{"compound": "MoO(PO4)", "space_group": "Cc, #9", "method": "r2SCAN+U", "Neel temperature [K]": 7.8, "mean field temperature [K]": 21, "Curie Weiss temperature [K]": -23, "magnon bandwidth [meV]": 11, "fastest magnon speed [km/s]": 5.6, "slowest magnon speed [km/s]": 1.9, "experiment": "MoO(PO4) (P4/n): Néel temperature = 16.2 K (by neutron diffraction, on a single crystal), Curie-Weiss temperature = -6 K (give or take 1, along c, from the magnetic susceptibility, on a single crystal)"}
{"compound": "Co9FeO20", "space_group": "P-1, #2", "method": "HSE06", "theoretical band gap [eV]": 1.6}